DFT results

ordered Cd0.5Zn0.5Se (P3m1), P replacing Se (P(Se)) (next to 3 Cd and 1 Zn), site fraction 1/18 by r²SCAN => a-axis length 4.134 angstrom, length of lattice vector c 6.900 angstrom, average distance from the impurity site to the 4 nearest atoms 2.441 angstrom, relative change in volume per atom -0.780 %
InGa3As4 (P-43m), Mg substituting for In, 1 in 4 by PBEsol => a-axis length 5.756 angstrom, average distance from the impurity site to the 4 nearest atoms 2.541 angstrom, relative change in volume per atom -0.543 %
Li2TaNbO6 (R3), Mo substituting for Nb, 1 in 4 by PBEsol => a-axis length 5.133 angstrom, length of lattice vector c 13.77 angstrom, average distance from the impurity site to the 6 nearest atoms 1.957 angstrom, relative change in volume per atom -0.386 %
ZrV2 (I4_1/amd), Hf replacing Zr (Hf(Zr)), (001)-oriented, in-plane biaxial strain of +2.4%, 1 of 8 sites doped by PBEsol => a-axis length 5.253 angstrom, length of lattice vector c 6.997 angstrom, average distance from the impurity site to the 16 nearest atoms 3.039 angstrom, relative change in volume per atom -0.156 %
WSeTe, In replacing W (In(W)) in a sheet, site fraction 1/12 by PBEsol => a-axis length 3.428 angstrom, separation of the outermost nuclei along the surface normal 3.641 angstrom, average distance from the impurity site to the 6 nearest atoms 2.835 angstrom, relative change in area per atom 2.760 %
beryllium sulfate (I-4) by PBE => a-axis length 4.600 angstrom, length of lattice vector c 6.981 angstrom; vs measured: a = 4.493, c = 6.894 Å (tetragonal)
niobium phosphide (I4_1md) by PBEsol => a-axis length 3.322 angstrom, length of lattice vector c 11.27 angstrom, mass density 6.612 g/cm³, nearest-neighbor distance averaged over all atoms 2.518 angstrom, average nearest-neighbor distance around Nb (CN = 6) 2.523 angstrom; vs measured: a = 3.332 Å, density = 6.54 g/cm³ (tetragonal, theoretical density)
In2GaAlO6 (P-6m2) by PBEsol => a-axis length 3.294 angstrom, length of lattice vector c 11.98 angstrom